triclinic NHCl in P-1 by r2SCAN+rVV10 -> net magnetic moment μ 0.0 μ_B/atom
Rb2Mn3Cl12 in Fmmm by PBE -> largest site-resolved magnetic moment 3.23 Bohr magnetons, saturation magnetic polarisation Js 0.27 T, absolute spin polarisation at the Fermi level 100 %, energy gain of the FM state over the most stable alternative spin configuration 56 meV per magnetic atom
orthorhombic Mn9Al in C2221 by r2SCAN (remark: the magnetic order is undecided) -> net magnetic moment μ 0.4 μ_B/atom
cubic Pd3TlH in Pm-3m by r2SCAN -> crystallographic density Dx 12.72 g cm⁻³, formation energy with respect to competing phases -90 meV per atom, E_coh 3.63 eV/atom, Fermi-level density of states 0.08 per eV per atom
orthorhombic BiNbO4 in Pnna by r2SCAN -> cell volume per atom 14 Å3/atom; vs expt.: volume = 13.83 Å³/atom (diffraction)
cubic As2O3 in F-43m by r2SCAN+D4 -> formation energy -0.8 eV/atom; vs expt.: As2O3 (phase not stated): formation enthalpy = -657 kJ/mol (298 K)
Cs2AuO2I in P21/m by r2SCAN -> crystallographic density Dx 4.96 g cm⁻³, formation energy with respect to competing phases 19 meV per atom, E_coh 3.13 eV/atom
rhombohedral CsCd3ScS5 in R3m by PBEsol, at 300 K with vibrations -> V(300 K) from PBEsol including phonons 25.18 Å3/atom
brownmillerite Sr2Co2O5 in Pnma by r2SCAN+U -> formation energy -2.1 eV/atom
RbAg3S2 in C2/m by r2SCAN -> formation energy -0.5 eV/atom
orthorhombic Bi2SiO5 in Cmc21 by r2SCAN -> net magnetic moment μ 0.0 μ_B/atom
tetragonal SrCaFe2O4 in P4/mmm by r2SCAN+U+rVV10 -> calculated lowest direct bandgap 1.68 eV
orthorhombic Li9VAs4 in Cmm2 by PBE -> cell volume per atom 16 Å3/atom
cubic Ac2PdGe in Fm-3m by r2SCAN -> formation energy -0.7 eV/atom
orthorhombic K2NaAlP2 in Ibam by HSE06 -> calculated band gap Eg 2.5 eV
tetragonal CuAcOS in P4/nmm by r2SCAN -> cell volume per atom 18 Å3/atom